First-principles data

[HSE06 hybrid DFT] Al2SrB2S7 (R32): calculated band gap = 3.50 eV
[PET-MAD-S 1.6 (machine-learned potential)] Ga5PSb4 (I-4): lowest optical phonon at the zone centre (negative if imaginary) = 76.55 cm⁻¹
[DFT (PBE)] Ni2CoSi6 (Immm), +1.5% (001) biaxial strain (remark: doubtful: it includes the strain energy of another functional's geometry): energy relative to the unstrained cell = -2.219 meV/atom
[DFT (PBEsol)] Al3PAs2 (Imm2) (remark: doubtful): electron effective mass = 0.31 m_e
[HSE03] TiAl2BaO6 (R32): calculated smallest direct gap = 2.712 eV
[PET-OMAD-S+D3(BJ) (machine-learned potential)] GeSi3O8 (Cmmm), +1.6% biaxial strain parallel to (001), zero out-of-plane strain: energy relative to the unstrained cell = 7.223 meV/atom, mean in-plane stress, positive in tension = 8.482 GPa
[rev-vdW-DF2] PdPtTe2S2 (Pm), -1.6% (001) biaxial strain: density of states within about 0.2 eV of the Fermi level = 0.358 states/eV per atom, energy relative to the unstrained cell = 3.888 meV/atom, mean in-plane stress, positive in tension = -1.909 GPa
[PW91] ZnGeN2 (Pmn21): volume = 12.0 Å³/atom [measured: ZnGeN2 (Pna21): volume 11.40 Å³/atom (diffraction)]
[DFT (PBE)] Ba4HfSn3O12 (Im-3m): formation energy = -2.49 eV/atom
[MACE-MPA-0 (machine-learned potential)] NiIrMn6N2 (P4/mmm): elastic constant C44 = 104.1 GPa
[LAK] Sr2HfRuO6 (I4/m): density of states within about 0.2 eV of the Fermi level = 0.277 states/eV per atom, spin polarisation near the Fermi level = -100 %, largest spin moment on one atom = 1.430 μB
[MACE-MPA-0 (machine-learned potential)] cubic ZrO2 (Fm-3m): energy relative to the C2/m structure = 23.85 meV/atom